crystal & symmetry & system & method & remark & theoretical energy gap [eV] & measured \\
\hline
(001) CrPd$_4$ surface & I4/m, #87 & 7.7 Å thick layer & HSEsol & not the ground state & 0.00 & - \\
ScTeI & P3m1 & sheet, 1 layer & HSE06+D3(BJ) & - & 2.26 & - \\
TaCo & P6$_3$/mmc, #194 & - & DFT-HSE06 & - & 0.00 & - \\
HfZrCl4Br4 & P2 & - & BEEF-vdW & - & 2.99 & - \\
(10$\bar{1}$0) Co$_5$Ni surface & P$\bar{6}$2m, #189 & 14.8 Å thick layer & DFT-r2SCAN & - & 0.00 & - \\
(010) Mg$_2$Pt$_3$Pd$_8$ surface & P$\bar{1}$, #2 & 5.9 Å thick layer & DFT-HSE06 & - & 0.00 & - \\
YAlCO & R$\bar{3}$m, #166 & - & N12 & - & 0.43 & - \\
(110) MgLa$_2$ surface & P4/mmm, #123 & 5.3 Å thick layer & DFT-r2SCAN & - & 0.00 & - \\
(10$\bar{1}$0) BaPt$_3$ surface & R$\bar{3}$m, #166 & 5.2 Å thick layer & DFT (LDA) & - & 0.00 & - \\
Cu$_2$HgSnSTe$_3$ & Cm, #8 & - & DFT-HSE06 & - & 0.40 & - \\
(110) AgAlO$_2$ surface & I$\bar{4}$2d, #122 & 7.0 Å thick layer & DFT-HSE06 & - & 2.80 & AgAlO2 (Pna21): optical gap = 2.8 eV (give or take 0.1, at an unstated temperature, by diffuse reflectance, on a powder) \\
(100) TiPtPdAu surface & I$\bar{4}$m2, #119 & 7.9 Å thick layer & DFT-HSE06 & - & 0.00 & - \\
Cu$_2$HgSiSe$_2$Te$_2$ & Fmm2, #42 & - & HISS & - & 1.03 & - \\
Co$_2$PtNi$_2$Al$_5$ & - & (101)-oriented film, ca. 8 Å thick, in the ordered crystal's own setting, outermost Al sites occupied by Si & DFT-HSE06 & - & 0.00 & - \\
Mn2Bi3 & - & (0001) film, about 9 Å thick & DFT-HSE06 & - & 0.00 & - \\
(110) HfZrCSi surface & P4/mmm, #123 & 5.0 Å thick layer & r2SCAN+SOC & - & 0.00 & - \\
IrCu$_2$In$_3$ & C2/m, #12 & - & DFT-HSE06 & - & 0.00 & - \\
weissbergite (TlSbS$_2$) & P$\bar{1}$, #2 & - & sX-LDA & - & 1.74 & band gap = 1.54 eV (300 K, indirect, electroabsorption) \\
Rh2NiGe & Fm-3m & - & HISS & - & 0.00 & - \\
InSe3 & P1 & - & optB88-vdW & - & 0.57 & - \\
(001) ZrTa$_4$C$_5$ surface & I4/mmm, #139 & 11.2 Å thick layer & DFT-HSE06 & - & 0.00 & - \\
Cd$_4$MgSeTe$_4$ & P1, #1 & - & DFT-HSE06 & - & 1.69 & - \\
(010) Cu$_3$SbTe$_4$ surface & Pmn2$_1$, #31 & 14.6 Å thick layer & BEEF-vdW & - & 0.00 & - \\
InScAl$_2$O$_6$ & Cm, #8 & - & HSE03 & - & 3.58 & - \\
Fe5Si & P-3m1 & (11-20) surface, 7.9 Å film & DFT-HSE06 & - & 0.00 & - \\
WPt$_2$Ge$_3$ & Pmc2$_1$, #26 & - & HSE12s & - & 0.00 & - \\
Lu3ScC2F4 & Cm & - & DFT-PBEsol & - & 0.98 & - \\
LaCo2Zn5 & Immm & (010) surface, 3.6 Å film & DFT-HSE06 & - & 0.00 & - \\
ScHf$_3$Pt$_2$ & - & (110)-oriented film, ca. 8 Å thick, in the ordered crystal's own setting, outermost Sc sites occupied by Li & DFT-HSE06 & - & 0.00 & - \\
ordered Ge$_{0.375}$Sn$_{0.375}$Si$_{0.25}$ & Cm, #8 & - & HSE12 & - & 0.84 & - \\
(001) YNiGe$_2$ surface & Cmcm, #63 & 8.3 Å thick layer & HSE03 & - & 0.00 & - \\
(10$\bar{1}$0) CaSb surface & P6$_3$/mmc, #194 & 8.2 Å thick layer & HISS & - & 0.38 & - \\